Calculated properties

The (001) surface of SnGe2 (space group I41/amd) (9.0 Å film, hydrogen-capped) was studied in PBEsol, where its CBM depth below vacuum equals 4.12 eV.
Within rVV10, a neutral Te vacancy defect (VTe) in TeSe<sub>2</sub> (space group C2) (24-atom cell, Te-rich) is found to have a formation energy E<sub>f</sub> of 1.34 eV.
Within r2SCAN, CsSnSe<sub>3</sub> (space group P-1) is found to have an average volume per atom of 36.4 A^3/atom.
Within r2SCAN, a N atom occupying a S lattice site (NS) (site 2 of 3) in a sheet of Sn<sub>5</sub>S<sub>6</sub>Se<sub>4</sub> (1 in 12) (remark: doubtful) is found to have a CBM depth below vacuum of 5.56 eV.
Within PBEsol, CaCuAs (space group P-6m2) is found to have an elastic-constant Debye temperature T<sub>D</sub> of 357.6 K.
A neutral Zn vacancy defect (VZn) (site 2 of 2) in Mg<sub>3</sub>HgZn<sub>2</sub>Te<sub>6</sub> (space group P3m1) (36-atom cell) was studied in PBEsol (remark: doubtful: the moment doesn't fit the electron count, so bands are partly filled on this k-mesh), where its net magnetic moment of the simulation cell (spin only) equals 1.224 μB and its largest atomic spin magnetic moment equals 0.155 μB.
The (111) surface of Mn3Ir (space group Pm-3m) (4.1 Å film) was studied in PBEsol, where its avg. NN distance r<sub>NN</sub> equals 2.321 Å, its film thickness measured between the outermost atomic centers equals 1.984 Å and its shortest interatomic distance equals 2.289 Å.
A (100)-oriented film of TaNb<sub>2</sub>W<sub>2</sub>Mo (about 10 Å thick (on the ordered crystal's own axes)) was studied in PBEsol, where its electron work function equals 3.98 eV.
Within r2SCAN, Sr<sub>2</sub>GdO<sub>4</sub> (space group Pbam) is found to have a calculated band gap of 0.00 eV.
Within r²SCAN+D3(BJ), cadmium(II) chloride (CdCl<sub>2</sub>) (space group R-3m) is found to have a conduction-band effective mass of 0.38 m_e.
Within HSE06, the (100) surface of Y2CuSe (space group Cmcm) (3.9 Å film) (remark: doubtful: it includes the strain energy of another functional's geometry) is found to have a surface formation energy of 1.18 J/m^2.
Cs<sub>2</sub>KMoBr<sub>3</sub>Cl<sub>3</sub> (space group Fmm2) was studied in r2SCAN (remark: doubtful: the cell and its end members may not have kept one structure), where its energy of mixing ΔE<sub>mix</sub> (reference states: Cs<sub>2</sub>KMoBr<sub>6</sub> and Cs<sub>2</sub>KMoCl<sub>6</sub>, both in space group Fm-3m) equals 3.125 meV/atom.
Within WC, Ga2SeSTe (space group Cc) is found to have an E<sub>f</sub> of -0.52 eV atom⁻¹.
A F atom occupying a S lattice site (FS) in NiAs-type titanium(II) sulfide (1 in 18) was studied in GFN1-xTB (tight binding), where its density of states N(E) averaged over approximately E<sub>F</sub> ± 0.4 eV equals 3.201 states/eV per atom.
RuPd5Pt3 (space group Imm2) was studied in PBEsol, where its calculated band gap equals 0.00 eV.
Within r2SCAN, a neutral Ag interstitial in NaAgO (space group Cmme) (24-atom cell) is found to have a maximum atomic displacement in the host lattice of 0.557 Å.
A (100) slab of Zr<sub>4</sub>IrGa (space group I422) (6.6 Å film) was studied in optB88-vdW, where its electron work function equals 3.68 eV.
Within rVV10, Lu substituting for Hf (site 3 of 4) in Hf4SSe3Te4 (space group Pm) (1 in 8) is found to have a density of states N(E) averaged over approximately E<sub>F</sub> ± 0.4 eV of 0.228 states/eV per atom.
A Fe atom occupying a Pt lattice site (FePt) in BaPtGe<sub>3</sub> (space group I4mm) (1 in 5) was studied in PBEsol, where its density of states N(E) averaged over approximately E<sub>F</sub> ± 0.4 eV equals 0.380 states/eV per atom.
MnZnGa4O8 (space group F-43m) was studied in BEEF-vdW, where its magnetic moment per atom equals 0.36 μB/atom.
Within HSE12s, a (10-10) slab of LuRhSn (space group P-62m) (19.5 Å film) is found to have a calculated band gap of 0.00 eV.
CaFeC (space group P4/nmm) was studied in r2SCAN, where its lattice constant a equals 3.442 Å, its lattice parameter c equals 8.082 Å, its crystal density equals 3.744 g cm⁻³, its avg. NN distance r<sub>NN</sub> equals 2.233 Å and its shortest interatomic distance equals 1.915 Å.
A neutral Nb-on-Ti antisite defect (NbTi) in TiNbSi<sub>2</sub>As<sub>2</sub> (space group P4mm) (24-atom cell, from the pure elements) was studied in PBEsol, where its formation energy E<sub>f</sub> equals 0.13 eV.
A Bi atom occupying a Co lattice site (BiCo) in cobalt distannide (CoSn<sub>2</sub>) (space group I4/mcm) (1 in 8) was studied in AM05, where its density of states N(E) averaged over approximately E<sub>F</sub> ± 0.4 eV equals 0.650 states/eV per atom.
Y<sub>3</sub>Rh<sub>2</sub>Sn (space group P4/mmm) was studied in PET-OMAD-S (machine-learned potential) (remark: without LO-TO splitting), where its maximum zone-center phonon frequency (no LO-TO splitting) equals 190 cm⁻¹.
Within LDA+U, ErTiGe (space group P4/nmm) is found to have a density of states N(E) averaged over approximately E<sub>F</sub> ± 0.2 eV of 2.266 states/eV per atom, a spin polarization near the Fermi level of -51.37 % and a largest atomic spin magnetic moment of 2.327 μB. When it is measured, the ordered moment is 8.6 μB (for Er, 2 K, neutron powder diffraction).
MgInBi (space group Pnma) was studied in PBEsol, where its E<sub>f</sub> equals -0.12 eV atom⁻¹.
Within TM, a neutral Ga-on-P antisite defect (GaP) (site 3 of 6) in In<sub>2</sub>Ga<sub>2</sub>P<sub>3</sub>As (space group Pm) (32-atom cell, from the pure elements) (remark: doubtful: it includes the strain energy of another functional's geometry) is found to have a formation energy E<sub>f</sub> of 2.06 eV.
Cu<sub>4</sub>Hg<sub>2</sub>SiGeS<sub>4</sub>Se<sub>4</sub> (space group P1) was studied in HSE06, where its calculated band gap equals 0.99 eV.
A (010) slab of InGa<sub>2</sub>N<sub>2</sub>As (space group Imm2) (7.3 Å film) was studied in r2SCAN, where its electron work function equals 3.75 eV.
V<sub>2</sub>Sn<sub>2</sub>S<sub>3</sub>Se<sub>5</sub> (space group Cm) was studied in HSE06+D3(BJ), where its largest atomic spin magnetic moment equals 1.375 μB.
Within PBEsol, the (101) surface of VW4Si3 (space group I4/mcm) (6.4 Å film) is found to have a surface formation energy of 2.70 J/m^2.